Calculated properties

formula, symmetry, system, functional, remark, result, experiment
Sr3Mo2O9, R-3c, at 1.5 GPa, PET-OMat-S (machine-learned potential), -, cell volume per atom 13.4 Å^3/atom, -
O5SnW, No. 107, at a pressure of 9 GPa, SevenNet-l3i5 (machine-learned potential), -, cell volume per atom 17.4 Å^3/atom, -
HIIn2Se2, No. 25, -, PBE+D3(BJ), -, calculated electronic band gap 0.00 eV, -
C3GePb4, No. 115, +1% equibiaxial strain in (001), r2SCAN, -, D(E) averaged from about 0.2 eV below to about 0.2 eV above EF 0.189 states/eV per atom; average of the two in-plane principal stresses (tension taken as positive) 0.983 GPa, -
BiRuFe2O6, R3, -, SCAN, doubtful: it includes the strain energy of another functional's geometry, formation energy -1.33 eV/atom, -
HfN3NbTi, No. 44, -, PET-MAD-S 1.6 (machine-learned potential), -, cell volume per atom 10.7 Å^3/atom, -
Co2Si3Sm3, No. 63, -, PBE, -, cell volume per atom 19.3 Å^3/atom, -
L12 MnPt3, -, at a pressure of 3 GPa, PBEsol, -, a-axis lattice constant 3.857 Å; density 18.53 g/cm³; mean distance to the closest neighbouring atom 2.727 Å; shortest Mn–neighbor distance in the first coordination shell 2.727 Å; maximum first-shell bond length around manganese 2.727 Å; relative volume change -1.156 %, MnPt3 (Pm-3m) at ambient pressure: a = 3.89 Å